Task: estimate the GGA-PBEsol result for Pb₃SiO (Pm3̄m).
Answer: volume per atom 23.7 Å3/atom

Task: estimate the PET-OMAD-S+D3(BJ) (machine-learned potential) result for HgMg₂S₂Se (R3m).
Answer: ΔH_f -1.00 eV/atom

Task: estimate the GGA-PBEsol result for Co₂PtNi (Pmma).
Answer: unit cell dimension a 3.627 Å, unit-cell parameter b 3.572 Å, unit cell dimension c 7.194 Å, calculated density 13.24 g cm⁻³, mean distance to the closest neighbouring atom 2.472 Å and shortest Ni nearest-neighbour distance 2.533 Å

Task: estimate the r²SCAN-L result for VPt₃ (I4/mmm) (in the VAg₃ lattice).
Answer: D(E) averaged from about 0.2 eV below to about 0.2 eV above E_F 0.964 states/eV per atom, Fermi-surface average of v_F 3.117 10⁵ m/s, spin polarisation near the Fermi level 49.72 % and max. atomic spin moment m_s 1.335 μ_B
When unstrained VPt3 (phase not stated) is measured, the ordered moment is 1 μB (for V, 1.7 K, atomically ordered).

Q: What does optB88-vdW give for Pt₅Au (P6̄2m)?
A: The volume per atom is 16.3 Å3/atom.

Task: estimate the r2SCAN meta-GGA result for ilmenite-type ZnSnO3 (R-3) (+0.5% uniaxial strain along [0001]).
Answer: avg. transverse strain ε_T -0.112 %

Task: estimate the SCAN result for cadmium monoxide (CdO) (P6₃mc).
Answer: volume per atom 16.4 Å3/atom
In the lab, CdO (Fm-3m) shows a volume of 12.94 Å³/atom (diffraction).

Task: estimate the HSE12s result for EuZn (Pnma) (in the EuAg lattice).
Answer: calculated bandgap energy 0.00 eV

Q: What does HSE06 hybrid DFT give for Fe₂Co₂Al (R3̄m) (remark: doubtful: it includes the strain energy of another functional's geometry)?
A: The ΔH_f is -0.32 eV/atom.

Q: What does MS-PBEl give for Ni₃Ag₅ (Cmmm) (non-spin-polarized) (remark: doubtful)?
A: The D(E) averaged from about 0.4 eV below to about 0.4 eV above E_F is 1.238 states/eV per atom.

Q: What does GGA-PBEsol give for Mn₂Co₄SiGe (P4/mmm)?
A: The ΔH_f is -0.37 eV/atom.

Q: What does GGA-PBEsol give for chromium(II) pyrophosphate (Cr₂P₂O₇) (P2₁/c)?
A: The ΔH_f is -1.97 eV/atom.

Task: estimate the rev-vdW-DF2 result for NbMo₂PtTe₈ (P2/m).
Answer: D(E) averaged from about 0.4 eV below to about 0.4 eV above E_F 0.702 states/eV per atom

Task: estimate the PET-OMat-S (machine-learned potential) result for Pb₃HgTe₄ (P1) (ordering with P1 symmetry, 46% of pairs unlike).
Answer: G_Hill 12.89 GPa, modulus of elasticity (Hill average) 32.35 GPa, highest phonon frequency at q = 0 for the cell used in the calculation 154.8 1/cm, energy relative to the C2/m ordering -2.095 meV/atom, Poisson's ratio (Voigt–Reuss–Hill average) 0.255 and longitudinal sound velocity v_l (polycrystalline) 2.245 km/s

Q: What does DFT-LDA give for Ti₂Ni₃Si₄ (P3̄m1) (remark: doubtful: it includes the strain energy of another functional's geometry)?
A: The ΔH_f is -0.46 eV/atom.

Task: estimate the GGA-PBEsol result for Al₈As₇Sb (I4̄2m).
Answer: conduction-band effective mass 0.31 m0

Q: What does r²SCAN+D3(BJ) give for AgS₂TaO₇ (Cmcm) ((100)-plane biaxial strain: +0.8%)?
A: The maximum distance from O to its first-shell neighbors is 1.938 Å.

Q: What does OFR2 give for Au₂CuSn (P4/mmm)?
A: The ΔH_f is 0.03 eV/atom.

Q: What does r2SCAN meta-GGA give for LaZr (Pm3̄m) (in the LaIn lattice)?
A: The D(E) averaged from about 0.2 eV below to about 0.2 eV above E_F is 1.637 states/eV per atom and the Fermi-surface average of v_F is 2.677 10⁵ m/s.

Task: estimate the evGW0@r²SCAN result for monoclinic AgCNS.
Answer: calculated bandgap energy 3.90 eV
Experiment gives AgCNS (C2/c) a band gap of 3.4 eV (powder, nanostructure, diffuse reflectance).

Task: estimate the MS0 result for anatase titanium(IV) oxide (I4₁/amd) (uniaxial strain ∥ [100]: -1.5%, transverse dimensions constant).
Answer: absorption edge at α = 10 μm⁻¹ 3.555 eV, reflectance (589 nm) 19.32 %, real part of the complex refractive index at 589 nm 2.568, extinction coefficient k at 589 nm 0.000, real part of the complex refractive index at 193 nm 1.897 and extinction coefficient k at 193 nm 1.100
As measured, unstrained TiO2 (anatase, I41/amd) has a refractive index of 2.45.

Task: estimate the SevenNet-l3i5 (machine-learned potential) result for Y3Pt2AuIn3 (P-62m).
Answer: ΔH_f -0.94 eV/atom

Q: What does PET-MAD-S 1.6 (machine-learned potential) give for C54 titanium digermanide (Fddd) (-1.5% uniaxial deformation along [010])?
A: The energy relative to the unstrained structure is 1.849 meV/atom and the uniaxial stress σ (positive in tension) is -2.546 GPa.

Q: What does PET-OMat-S+D3(BJ) (machine-learned potential) give for Al₆Se₅S (P3m1) (under 2 GPa)?
A: The volume per atom is 22.7 Å3/atom.

Q: What does r²SCAN+rVV10 give for LaCrCl2F4 (I4/mmm) (-1% biaxial strain in the (001) plane)?
A: The max. atomic spin moment m_s is 2.516 μ_B, the atomic orbital magnetic moment (most magnetic element) is -0.029 μ_B, the energy relative to the unstrained structure is 2.971 meV/atom and the average in-plane stress (σ_xx + σ_yy)/2 (tensile > 0) is -2.154 GPa.

Q: What does SevenNet-l3i5 (machine-learned potential) give for KScRu₂O₆ (P4/mmm)?
A: The volume per atom is 11.9 Å3/atom.

Task: estimate the HSE06 hybrid DFT result for Ca3MgGe4O12 (Pm).
Answer: calculated bandgap energy 4.14 eV

Task: estimate the GGA-PBEsol result for NaCa₂AlSe₄ (I4̄2m).
Answer: calculated bandgap energy 2.38 eV

Q: What does DFT-LDA give for Pt2Nb2MoWS12 (C2)?
A: The D(E) averaged from about 0.4 eV below to about 0.4 eV above E_F is 0.501 states/eV per atom.

Q: What does r2SCAN meta-GGA give for Cr₃SnO₈ (P2)?
A: The average of the 6 shortest interatomic distances from the Cr site is 1.924 Å.

Q: What does r²SCAN+rVV10 give for Ti₂NbMoS₈ (Pmm2)?
A: The maximum distance from S to its first-shell neighbors is 2.480 Å.

Q: What does r2SCAN meta-GGA give for InMnVH₆ (P312) (remark: doubtful: the cell isn't fully relaxed)?
A: The ΔH_f is 0.16 eV/atom.